DFT results

PBE run on tetragonal La2MnScO6 [P4/mmm], at 3 GPa finished: density of electronic states g(E) within roughly 0.2 eV on either side of the Fermi level = 0.132 states/eV per atom, spin polarization near EF = -16.24 %
AM05 run on trigonal VFeC [P3m1], at 8 GPa finished: magnetization M = 0.21 μB/atom
r2SCAN run on orthorhombic NbCoCu [Imma], +2.4% uniaxial strain along [001], other dimensions held finished: density of electronic states g(E) within roughly 0.2 eV on either side of the Fermi level = 0.908 states/eV per atom, spin polarization near EF = 2.01 %, largest atomic spin magnetic moment = 1.760 Bohr magnetons, strain-induced change in total energy = 5.794 meV per atom, uniaxial stress (tension positive) = 5.785 GPa
LDA run on orthorhombic Zn4SSe2Te [Amm2] finished: E_f = -0.61 eV per atom
r2SCAN run on tetragonal Pb2CuTeO6 [I4/m] (remark: doubtful) finished: hole effective mass (harmonic mean over directions) = 1.054 m_e
PBEsol+D3(BJ) run on trigonal Se [P3221], -0.8% biaxial strain in the (10-10) plane (remark: doubtful: the gap is so narrow that the bands may be crossed or inverted) finished: calculated minimum direct energy gap = 0.078 eV [measured: unstrained Se (P3221): smallest direct gap 1.95 eV (at an unstated temperature)]
revTPSS run on monoclinic Pd3Co3Si2Ge [Pm] finished: density of electronic states g(E) within roughly 0.2 eV on either side of the Fermi level = 0.663 states/eV per atom, spin polarization near EF = -49.38 %, largest atomic spin magnetic moment = 1.276 Bohr magnetons
GFN1-xTB (tight binding) run on cubic ordered Si0.5Sn0.5 [Fm-3m] finished: average volume per atom = 19.6 Å³ per atom
PBEsol run on cubic germanium nitride [I-43d], +0.75% biaxial strain in the (111) plane finished: lattice parameter a = 6.834 Å, ρ = 5.700 g/cm3, average nearest-neighbor distance ⟨dNN⟩ = 1.851 Å, minimum distance from N to its nearest neighbors = 1.850 Å, maximum distance from N to its first-shell neighbors = 1.857 Å, strain perpendicular to the (111) plane = -0.338 % [measured: unstrained Ge3N4 (phase not stated): density 5.25 g/cm³ (300 K)]
PBEsol run on Al2NP [R3m] finished: average volume per atom = 14.9 Å³ per atom
LDA run on Mg2Zn3S5 [R3m] finished: calculated minimum direct energy gap = 2.173 eV
PBE run on cubic Cr21Fe2C6 [Fm-3m] finished: lattice parameter a = 10.54 Å